First-principles data

[r²SCAN] Rh6Mn2B [Fm-3m]: bulk modulus = 215 GPa
[r²SCAN] Zn2Ba3Ge4 [C2/m]: bulk modulus = 47 GPa
[r²SCAN] Mo4V5Ti2 [C2/m]: bulk modulus = 193 GPa
[r²SCAN] CuMgPt2O6 [Cmmm]: bulk modulus = 206 GPa
[r²SCAN+U] tetragonal bilayer Ruddlesden–Popper Ni2La3O7: bulk modulus = 173 GPa; vs measured: Ni2La3O7 (bilayer Ruddlesden-Popper (2222), Cmcm): bulk modulus = 143.6 GPa (single crystal, high-pressure single-crystal XRD)
[r²SCAN+rVV10] C10H8Cl2MnN2 [Pban]: bulk modulus = 27 GPa
[r²SCAN+rVV10] Mo2Te3Se [P-6m2]: bulk modulus = 42 GPa
[r²SCAN] Ca4MgF10 [I4/m]: bulk modulus = 94 GPa
[r²SCAN] Pd6Ca2Ge [C2/m]: bulk modulus = 113 GPa
[r²SCAN] Ni12Yb2P7 [P-6]: bulk modulus = 179 GPa
[r²SCAN] Nb2TaB2 [P4/mbm]: bulk modulus = 255 GPa
[r²SCAN] SrMg2Cu4 [I4/mcm]: bulk modulus = 54 GPa
[r²SCAN] Hf6Ag7F31 [R-3]: bulk modulus = 92 GPa
[r²SCAN] NbCu3Se2S2 [Cmm2]: bulk modulus = 41 GPa
[r²SCAN] CuRhYLa [Amm2]: bulk modulus = 72 GPa
[r²SCAN] IrPdAgO6 [P-31c]: bulk modulus = 105 GPa
[r²SCAN] Mg4Rh3Zn [I4/mmm]: bulk modulus = 110 GPa
[r²SCAN+rVV10] C5H5Ag2Cl2NS [P2_1/c]: bulk modulus = 23 GPa
[r²SCAN+U] Ni2RbF6 [Fd-3m]: bulk modulus = 64 GPa
[r²SCAN] Zr3Pt4 [R-3]: bulk modulus = 188 GPa
[r²SCAN] CrSi2 [I4/mmm]: bulk modulus = 215 GPa; vs measured: CrSi2 (P6222): bulk modulus = 172 GPa (single crystal)
[r²SCAN] RhZr3Hf3Sb2 [P-62m]: bulk modulus = 129 GPa
[r²SCAN+rVV10] C28H38Br2Cu2N2P2PtS2 [P-1]: bulk modulus = 11 GPa
[r²SCAN+U] Ba3Ti3O8 [P-1]: bulk modulus = 135 GPa
[r²SCAN] Zn2Ba3Si4 [C2/m]: bulk modulus = 53 GPa
[r²SCAN] BaSrTa2O7 [Immm]: bulk modulus = 132 GPa
[r²SCAN] Sn3PdNi2La3 [P-62m]: bulk modulus = 85 GPa
[r²SCAN] MgSc3O [Cmmm]: bulk modulus = 84 GPa
[r²SCAN] Rh9La3B2As [P-3m1]: bulk modulus = 162 GPa
[r²SCAN] CuNd2O4 [Cmce]: bulk modulus = 146 GPa
[r²SCAN] Ni2Sc5 [C2/c]: bulk modulus = 75 GPa
[r²SCAN+rVV10] Sr5CaBi4 [C2/m]: bulk modulus = 27 GPa